Calculated properties

Ga5P2As3 (space group I-4m2), -1.6% biaxial strain in the (001) plane | LDA | calculated band-gap energy 1.07 eV; vs experiment: unstrained GaAs0.6P0.4 (alloy, F-43m): band gap = 1.91 eV (300 K)
hexagonal carbon dioxide (space group P6₂22) | PBEsol | ΔE (vs. C2 phase) 247.7 meV atom⁻¹
cubic thallium monofluoride (space group F-43m) | HSE06@PBE | calculated smallest direct gap 4.264 eV
tetragonal ordered Cd₀.₅Hg₀.₅I₂ (space group P-4m2) | LDA | harmonic average of the effective mass of holes over crystal directions 0.474 m₀ | Voigt–Reuss–Hill shear modulus 6.73 GPa | Hill Young's modulus EH 17.83 GPa | elastic modulus C11 35.37 GPa | elastic modulus C12 7.14 GPa
tetragonal lanthanum aluminium oxide (space group I4/mcm) | PBE | total (electronic + ionic) dielectric constant 29.7; vs experiment: LaAlO3 (R-3c): static permittivity = 24 (single crystal, 300 K, at 10 GHz)
orthorhombic LiCH₃O₃ (space group Pna2₁) | PBE+D3(BJ) (remark: doubtful) | unit-cell edge length b 6.397 Å; vs experiment: a = 9.986, b = 6.488, c = 4.852 Å (single crystal, 290 K, single-crystal X-ray diffraction, on the paper's own axes)
Janus SnSSe (space group P3m1), -1.2% biaxial strain in the (0001) plane | PBE+D3(BJ) | total (electronic + ionic) dielectric constant 17.5
orthorhombic iron monoboride (space group Pnma), uniaxial strain ∥ [100]: -4.5% | PBEsol | a-axis length 5.077 Å | unit-cell edge length b 3.055 Å | cell length c 3.949 Å | D_calc 7.228 g/cc | mean distance to the closest neighbouring atom 1.965 Å | shortest Fe–neighbor distance in the first coordination shell 2.082 Å; vs experiment: FeB (Pnma): a = 5.493 Å (polycrystal, XRD, on the paper's own axes); unstrained FeB (Pnma): density = 6.75 g/cm³
orthorhombic CdB₄Ge (space group Pmmm) | r2SCAN+rVV10 | density of states within about 0.2 eV of the Fermi energy 0.212 states/eV per atom
orthorhombic Be₂ZnF₆ (space group C222), +1.6% (001) biaxial strain | r2SCAN | V/N 15.0 Å3/atom
orthorhombic V₁₂AlGe₃ (space group Pmmm) | PBE | largest atomic spin magnetic moment 0.000 μB
SrMnS3 (space group P63mc) | MACE-MPA-0 (machine-learned potential) | V/N 20.8 Å3/atom
2H β-gallium monoselenide | PBE+D3(BJ) | me* 0.11 m₀; vs experiment: electron mass = 0.5 m_e (hexagonal, in the basal plane)
trigonal platinum disulphide (space group P-3m1) | PBE+D3(BJ) | V/N 17.3 Å3/atom; vs experiment: volume = 18.26 Å³/atom (diffraction)
wurtzite zinc monoxide, uniaxially strained by +1.6% along [1-100], zero transverse strain | PBE+U | strain energy 1.407 meV atom⁻¹ | longitudinal stress in uniaxial tension (+) or compression (−) 3.135 GPa
W3MoS8 (space group P-6m2), +1% uniaxial strain along [1-100] | optB86b-vdW | calculated band-gap energy 0.81 eV; vs experiment: Mo0.25W0.75S2 (alloy, P63/mmc): band gap = 2.27 eV (1 layer, 300 K, scanning tunnelling spectroscopy)
orthorhombic titanium orthosilicate (space group Cmmm) | SevenNet-l3i5 (machine-learned potential) | V/N 9.3 Å3/atom
tetragonal trizinc diphosphide, uniaxial strain ∥ [100]: +1.6% | HSE06@PBE | calculated smallest direct gap 0.928 eV; vs experiment: unstrained Zn3P2 (tetragonal, P42/nmc): band gap = 1.5 eV (direct)
cubic Mn₆IrNiN₂ (space group Fm-3m) | SevenNet-l3i5 (machine-learned potential) | elastic modulus C11 132.7 GPa | elastic modulus C12 155.4 GPa | elastic modulus C44 48.61 GPa
BaSrTi2O6 (space group Fm-3m) | GLLB-SC (remark: doubtful) | harmonic average of the effective mass of holes over crystal directions 1.374 m₀
Ga5PAs4 (space group R3m), +1% biaxial strain in the (0001) plane | GFN1-xTB (tight binding) | V/N 24.0 Å3/atom
monoclinic Ti₇NiSi₈ (space group Pm), -1.2% (001) biaxial strain | LDA | density of states within about 0.4 eV of the Fermi energy 0.568 states/eV per atom
rhombohedral InAlO₃ (space group R3c), +1% (11-20) biaxial strain | MACE-MPA-0+D3(BJ) (machine-learned potential) | V/N 10.5 Å3/atom
monoclinic RuNiGeSi (space group Pm), -1% (001) biaxial strain | PBEsol | calculated band-gap energy 0.00 eV